Simulation summary

Formula; Space group; Theory; Result; observed
Ni3P; I-4, No. 82; r²SCAN; formation energy -0.43 eV per atom; formation enthalpy -50.2 kcal/mol (298 K)
Er2(SeO3)3; P-1; r²SCAN; "depth of the self-trapped hole's level 1.76 eV; hole self-trapping energy 0.642 eV"; -
Bi2MgTe4; R-3m; vdW-DF-cx; volume 31.8 Å³ per atom; -
Ta4Ru; I4/m, No. 87; r²SCAN; volume 17.0 Å³ per atom; -
HgPb26; Fm-3m, No. 225; r²SCAN; formation energy 0.00 eV per atom; -
LiCu4Au3; P4/mmm, No. 123; r²SCAN; computed band gap 0.00 eV; -
Yb3Al5O12; Ia-3d; r²SCAN; volume 10.6 Å³ per atom; volume 10.61 Å³/atom (293 K, diffraction)
Ag2Ga2Te3S; C2, No. 5; r2SCAN+rVV10; volume 27.6 Å³ per atom; -